| Formula | Space group | Theory | Remark | Result | observed |
|---|---|---|---|---|---|
| forsterite (Mg2SiO4) | Pnma | revTPSS | - | energy of formation -2.9 eV per atom | formation enthalpy = -2174 kJ/mol (298 K) |
| ottemannite Sn$_2$S$_3$ | Pnma, No. 62 | HSEsol | - | theoretical least direct gap 1.27 eV | - |
| D023 Al$_3$Hf | - | DFT (LDA) | - | volume 16 Å³ per atom | - |
| Sc$_2$CdS$_4$ thiospinel | - | DFT-r2SCAN | - | energy of formation -1.8 eV per atom | - |
| Na$_2$B$_8$O$_{13}$ | P2$_1$/c, No. 14 | DFT-PBE | - | energy of formation -2.4 eV per atom | formation enthalpy = -2.6645 eV/atom (298 K) |
| CrSc$_3$O$_6$ | R$\bar{3}$, No. 148 | HSE06+D3 | - | spin moment of Cr 2.45 μB | - |
| cubic SnCsCl$_3$ | Pm$\bar{3}$m, No. 221 | rVV10 | - | energy of formation -1.7 eV per atom | - |
| SnNb$_2$C MAX phase | P6$_3$/mmc, No. 194 | DFT-PBEsol | - | volume 16 Å³ per atom | - |
| GdC$_2$ | I4/mmm, No. 139 | HSE06+D3 | in its own antiferromagnetic order | net moment 0.0 μB per atom | - |
| NaScSe$_2$O$_6$ | Pnma, No. 62 | vdW-DF2 | - | volume 15 Å³ per atom | volume = 14.24 Å³/atom (298 K, diffraction) |
| CsSCN | Pnma, No. 62 | DFT-r2SCAN | - | isotropic Poisson's ratio 0.333; elastic constant C11 19.0 GPa; elastic constant C12 6.9 GPa; elastic constant C13 14.4 GPa; elastic constant C33 27.6 GPa; elastic constant C44 2.6 GPa | - |
| cubic Laves phase Rh$_2$Ho | - | PBE0 | - | energy of formation -0.9 eV per atom | - |
| ErPdBi | F-43m | RPBE | - | elastic constant C33 116 GPa; elastic constant C44 37.3 GPa; elastic constant C66 37.3 GPa | - |
| ceria (CeO2) | Fm-3m | revPBE+D3 | - | static permittivity 30 | static permittivity = 21.2 (293 K, at 0.5 to 1.5 MHz) |
| perovskite KMgF3 | Pm-3m | PBE0 | - | energy of formation -3.4 eV per atom | - |
| SnGa$_4$Ba$_4$Se$_{12}$ | P$\bar{4}$2$_1$c, No. 114 | DFT-HSE06 | - | lattice constant a 13.812 Å; lattice constant c 6.529 Å | a = 13.607, c = 6.51 Å (tetragonal) |
| orthorhombic SrPbO3 | Pnma | r2SCAN+D3 | - | volume 15 Å³ per atom | volume = 14.54 Å³/atom (diffraction) |
| tetragonal U$_3$Si | - | r2SCAN0 | - | lattice constant a 6.473 Å; lattice constant c 8.779 Å | a = 6.029, c = 8.697 Å (U3Si type, body-centered tetragonal) |
| OsCa$_3$LiO$_6$ | R$\bar{3}$c, No. 167 | vdW-DF3-opt2 | - | spin moment of Os 1.19 μB | ordered moment = 2.2 μB (for Os, neutron powder diffraction) |
| Ti$_2$SrBaO$_6$ | Fm$\bar{3}$m, No. 225 | revTPSS | - | energy of formation -3.2 eV per atom | - |
| YB$_6$ | Pm$\bar{3}$m, No. 221 | DFT-r2SCAN | - | volume 10 Å³ per atom | - |
| NaCl-type LaN | - | r2SCAN+D3 | - | energy of formation -1.6 eV per atom | formation enthalpy = -72 kcal/mol (298 K) |
| VAlTe$_2$O$_8$ | P2$_1$/c, No. 14 | B3LYP | - | theoretical least direct gap 4.67 eV | band gap = 2.9 eV (UV-vis diffuse reflectance) |
| rock-salt BaO | - | r2SCANh | - | theoretical least direct gap 3.11 eV | smallest direct gap = 3.98 eV (NaCl type, single crystal, 2 K, direct gap at X point) |